How well do first-principles methods describe Rb2LiLa(BO3)2 (P21/c)?

Volume. Calculations give 15.02 Å³/atom with r2SCAN. In the lab it is 15.03 Å³/atom (296 K, diffraction).